According to MACE-MPA-0 (machine-learned potential), Cd2MgPAs (P3m1, no. 156) (uniaxial strain ε = +3.6% along [11-20]) (remark: without LO-TO splitting) has a highest-frequency Γ mode without LO–TO splitting of 218 cm-1.
According to EAM (force field), the Ti-Co-Al compound TiCoAl2 (R3m, no. 160) (remark: doubtful: it relaxed to a cell whose proportions differ from the given one's by over 8%; without LO-TO splitting) has a highest-frequency Γ mode without LO–TO splitting of 306 cm-1.
At the SevenNet-0 (machine-learned potential) level, cubic NaTaO3 (Pm-3m) (+2% biaxial strain in the (001) plane) (remark: without LO-TO splitting) shows a highest-frequency Γ mode without LO–TO splitting of 548 cm-1.
At the r²SCAN+rVV10 level, MgGe2ZrO5 (P3m1, no. 156) (+1.5% equibiaxial strain in (0001), other strain components zero) (remark: without LO-TO splitting) shows a highest-frequency Γ mode without LO–TO splitting of 696 cm-1.
At the r²SCAN level, the zirconium nitride ZrN (P63/mmc, no. 194) (uniaxial strain ε = -3% along [1-100]) (remark: without LO-TO splitting) shows a highest-frequency Γ mode without LO–TO splitting of 624 cm-1.
At the PET-OMat-S (machine-learned potential) level, the Ta-Fe-Ga compound Ta2Fe3Ga (P63/mmc, no. 194) (remark: without LO-TO splitting) shows a highest-frequency Γ mode without LO–TO splitting of 358 cm-1.
According to Stillinger-Weber (force field), CdHgSe2 (P3m1) (remark: without LO-TO splitting) has a highest-frequency Γ mode without LO–TO splitting of 249 cm-1.
According to LDA, the cadmium indium aluminum oxide CdInAlO4 (R3m, no. 160) (remark: without LO-TO splitting) has a highest-frequency Γ mode without LO–TO splitting of 690 cm-1.
According to GGA-PBEsol, alpha-GeTe (R3m, no. 160) (+2% biaxial strain parallel to (0001)) (remark: without LO-TO splitting) has a highest-frequency Γ mode without LO–TO splitting of 107 cm-1. Experimentally, unstrained GeTe (rhombohedral, R3m) has a highest zone-centre phonon of 122 cm⁻¹ (A1 mode, Raman).
At the SevenNet-l3i5 (machine-learned potential) level, TiNbN2 (P-6m2) (remark: without LO-TO splitting) shows a highest-frequency Γ mode without LO–TO splitting of 603 cm-1.
At the PET-MAD-S 1.6 (machine-learned potential) level, W3Ta2CN4 (Cm, no. 8) (remark: without LO-TO splitting) shows a highest-frequency Γ mode without LO–TO splitting of 545 cm-1.
According to GGA-PBEsol, the Ir-Rh-Al compound IrRhAl2 (P4/mmm, no. 123) (remark: without LO-TO splitting) has a highest-frequency Γ mode without LO–TO splitting of 346 cm-1.
At the GGA-PBEsol level, LiNbO2 (P63/mmc) (-0.5% biaxial strain in the (11-20) plane) (remark: without LO-TO splitting) shows a highest-frequency Γ mode without LO–TO splitting of 709 cm-1.
At the r²SCAN level, the indium gallium aluminum nitride In2GaAlN4 (Cm, no. 8) (remark: without LO-TO splitting) shows a highest-frequency Γ mode without LO–TO splitting of 699 cm-1.
At the r²SCAN level, the Th-Hg compound ThHg2 (P63/mmc, no. 194) (-1.2% biaxial strain parallel to (10-10)) (remark: without LO-TO splitting) shows a highest-frequency Γ mode without LO–TO splitting of 133 cm-1.
At the PET-OMAD-S (machine-learned potential) level, the tantalum tungsten carbide TaWC2 (P4/mmm, no. 123) (-0.75% biaxial strain parallel to (001)) (remark: without LO-TO splitting) shows a highest-frequency Γ mode without LO–TO splitting of 606 cm-1.
At the r²SCAN level, the Th-Co compound ThCo2 (Fd-3m, no. 227) (remark: without LO-TO splitting) shows a highest-frequency Γ mode without LO–TO splitting of 245 cm-1.
At the PBE+D3 level, the lithium aluminum bromide LiAlBr4 (P-4m2, no. 115) (remark: without LO-TO splitting) shows a highest-frequency Γ mode without LO–TO splitting of 335 cm-1.
At the PET-OMAD-S (machine-learned potential) level, CSi3 (P-4m2, no. 115) (pressurized to 3 GPa) (remark: without LO-TO splitting) shows a highest-frequency Γ mode without LO–TO splitting of 683 cm-1.
At the PET-MAD-S 1.6 (machine-learned potential) level, Ga2InN2As (Cm, no. 8) (remark: without LO-TO splitting) shows a highest-frequency Γ mode without LO–TO splitting of 599 cm-1.
At the GGA-PBE level, the hafnium oxide HfO2 (P42/nmc, no. 137) (-1% biaxial strain parallel to (001)) (remark: without LO-TO splitting) shows a highest-frequency Γ mode without LO–TO splitting of 680 cm-1. In experiments on unstrained HfO2 (P21/c), the highest zone-centre phonon is 773 cm⁻¹ (Raman scattering).
According to SevenNet-l3i5 (machine-learned potential), TaNbP2 (Imm2) (+0.8% biaxial strain in the (001) plane) (remark: without LO-TO splitting) has a highest-frequency Γ mode without LO–TO splitting of 323 cm-1.
According to PET-OMat-S (machine-learned potential), tr3-CaSi2 (-2.4% biaxial strain parallel to (0001)) (remark: without LO-TO splitting) has a highest-frequency Γ mode without LO–TO splitting of 438 cm-1. In experiments on unstrained CaSi2 (layered Zintl phase, R-3m), the highest zone-centre phonon is 415 cm⁻¹ (powder, Raman spectroscopy).
According to PET-OMAD-S (machine-learned potential), β-Sn3N4 (P63/m) (remark: without LO-TO splitting) has a highest-frequency Γ mode without LO–TO splitting of 755 cm-1.